Calculated properties

With PET-OMat-S (machine-learned potential), we obtain for B8 barium monoxide (-1.2% uniaxial deformation along [1-100]) an energy relative to the unstrained cell of 0.669 meV/atom and a uniaxial stress, positive in tension of -0.803 GPa.
With B3PW91, we obtain for zinc blende gallium antimonide (space group F-43m) (under 4.5 GPa) a calculated smallest direct gap of 1.558 eV. Experimentally, GaSb (zincblende, F-43m) at ambient pressure has a band gap of 0.81 eV (4 K).
With r²SCAN+D3(BJ)-ATM, we obtain for moganite (silicon dioxide) (biaxially strained by +0.5% in the (010) plane) (remark: without LO-TO splitting) a highest zone-center phonon frequency of 1201 cm⁻¹. Experiment gives unstrained SiO2 (P42/mnm) a highest zone-centre phonon of 966.2 cm⁻¹ (Raman).
With LDA, we obtain for Zn4S2SeTe (space group I-42m) a formation energy of -0.69 eV per atom.
Calculations on AuO (space group P42/mmc) with BLYP yield a lowest optical phonon at the zone centre (negative if imaginary) of 100.7 cm⁻¹.
With PET-MAD-S 1.6 (machine-learned potential), we obtain for Y3Li2Ag (space group P4/mmm) an elastic constant C44 of 25.09 GPa, a Poisson's ratio (Hill average) of 0.269, a longitudinal speed of sound in a polycrystal of 3.856 km/s, a transverse speed of sound in a polycrystal of 2.169 km/s and an elastic Debye temperature of 246.2 K.
With LDA, we obtain for Sr4MgZnAl2In4 (space group P1) a formation energy of -0.44 eV per atom.
Calculations on SnS3 (space group P4/mmm) with r2SCAN yield a density of 4.338 g/cm³, a mean distance to the nearest neighbour of 2.729 Å, a lattice constant a of 3.882 Å, a lattice constant c of 5.458 Å and a mean distance from the S site to its 6 nearest neighbours of 2.740 Å.
Calculations on SrMn2H6 (space group P6/mmm) with HSE06 yield a net magnetic moment of 0.86 μB per atom.
Calculations on CaPt6B2 (space group P6/mmm) with r2SCAN yield a resistivity at 300 K of 7.9 μΩ cm.
With HSE06, we obtain for ZrVAg (space group P4/nmm) a density of states within about 0.2 eV of the Fermi level of 0.709 states/eV per atom.
Calculations on SrAuNiZn (space group R3m) with PBEsol (remark: doubtful) yield a resistivity at 300 K of 38.3 μΩ cm.
Calculations on Cs2AgTlCl4F2 (space group I4/mmm) with r2SCAN yield a formation energy of -1.74 eV per atom.
Calculations on Na2GeN2 (space group I4/mmm) with SOGGA (remark: without LO-TO splitting) yield a highest zone-center phonon frequency of 955 cm⁻¹.
With WC, we obtain for Ru4AlGe3 (space group Im-3m) a density of states within about 0.4 eV of the Fermi level of 0.357 states/eV per atom.
Calculations on BaCu2Te2 (space group P-3m1) with LDA yield a mean electron effective mass of 0.33 electron masses.
With r²SCAN-L, we obtain for CsCl-type NiMn a net magnetic moment of 2.25 μB per atom.
Calculations on Mg2RuIn3 (space group R-3m) with r²SCAN+rVV10 yield a formation energy of -0.04 eV per atom.
Calculations on MgCdZn2Te2S2 (space group P2) with r2SCAN yield a hole mass (harmonic mean over directions) of 0.349 m_e, a highest zone-centre vibration of the computed cell of 316.1 cm⁻¹ and an energy of mixing from MgCdZn2S4 and MgCdZn2Te4 in the P-42m structure of 53.43 meV/atom.
With rVV10, we obtain for HfZrTiTe6 (space group R3) a formation energy of -0.74 eV per atom.
Calculations on Rb2CsNbO4 (space group I-42m) with HSE06 yield a calculated band gap of 4.84 eV.
With r²SCAN+D3(BJ), we obtain for ZrTa3Si4Te4 (space group I4mm) (biaxially strained by +1.2% in the (001) plane) a calculated band gap of 0.00 eV.
With HSE06, we obtain for KCu3SSe (space group P3m1) a lowest optical phonon at the zone centre (negative if imaginary) of 65.93 cm⁻¹.
With PBEsol, we obtain for Mg3HfPd4 (space group P4/mmm) a lowest optical phonon at the zone centre (negative if imaginary) of 58.76 cm⁻¹.
Calculations on AlPSiS (space group P3m1) with optB86b-vdW yield a volume of 21.3 Å³ per atom.
Calculations on Cu3Rh2Pt (space group P3m1) (in the Ru3Rh2Pt lattice) with HSE06 yield a density of states within about 0.2 eV of the Fermi level of 0.444 states/eV per atom, a spin polarisation near the Fermi level of -13.50 % and a largest spin moment on one atom of 0.736 μB.
With SG4, we obtain for TlIrTe2 (space group P-3m1) an elastic Debye temperature of 169.3 K.
With r²SCAN50, we obtain for ZnHgPb2O6 (space group R3) a volume of 12.5 Å³ per atom.
With r2SCAN, we obtain for In2Mg (space group C2/m) a lowest optical phonon at the zone centre (negative if imaginary) of 54.44 cm⁻¹.
With PBEsol, we obtain for Sb2OSe2 (space group Cmc21) a volume of 22.8 Å³ per atom.
With G0W0+BSE, we obtain for Rb2AuH5 (space group I4mm) a binding energy of the lowest direct exciton of 1.419 eV and an energy of the lowest bright exciton of 3.052 eV.
Calculations on Ta2NbC3 (space group P4/nmm) with BLYP yield a density of states within about 0.4 eV of the Fermi level of 0.336 states/eV per atom.